{"compound": "NpAl3", "space_group": "Pm-3m", "system": "+4.5% uniaxial strain along [110], other dimensions held", "method": "LDA (VWN)", "remark": "not the ground state", "net magnetization [Bohr magnetons per atom]": 1.0}
{"compound": "YTaN2O", "space_group": "P4mm, no. 99", "system": "external pressure of 10 GPa", "method": "TPSSh", "computed energy band gap [eV]": 1.5, "experimental value": "YTaN2O (alloy, Pnma) at ambient pressure: band gap = 2.1 eV (diffuse reflectance)"}
{"compound": "AgTi7", "space_group": "Fm-3m, no. 225", "method": "GGA-PBEsol", "near-Fermi-level density of states (DOS, window half-width ≈ 0.2 eV) [states/eV per atom]": 1.859}
{"compound": "Ti5TaFe6", "space_group": "Immm, no. 71", "method": "r2SCAN meta-GGA", "near-Fermi-level density of states (DOS, window half-width ≈ 0.4 eV) [states/eV per atom]": 0.502, "spin polarization P close to the Fermi level [%]": 55.25, "maximum spin magnetic moment on a single atom [Bohr magnetons]": 0.698}
{"compound": "Pb2LiCuS2F2", "space_group": "P-4m2, no. 115", "method": "GGA-PBEsol", "me* [m_0]": 0.44}
{"compound": "UAsSe", "space_group": "I4/mmm", "method": "GGA-PBEsol", "incompressibility [GPa]": 96, "experimental value": "UAsSe (P4/nmm): bulk modulus = 99 GPa"}
{"compound": "In4SnTe4", "space_group": "Pa-3, no. 205", "method": "DFT-LDA", "incompressibility [GPa]": 24}
{"compound": "Zn5CdSiO8", "space_group": "Immm, no. 71", "method": "GGA-PBEsol", "me* [m_0]": 0.22}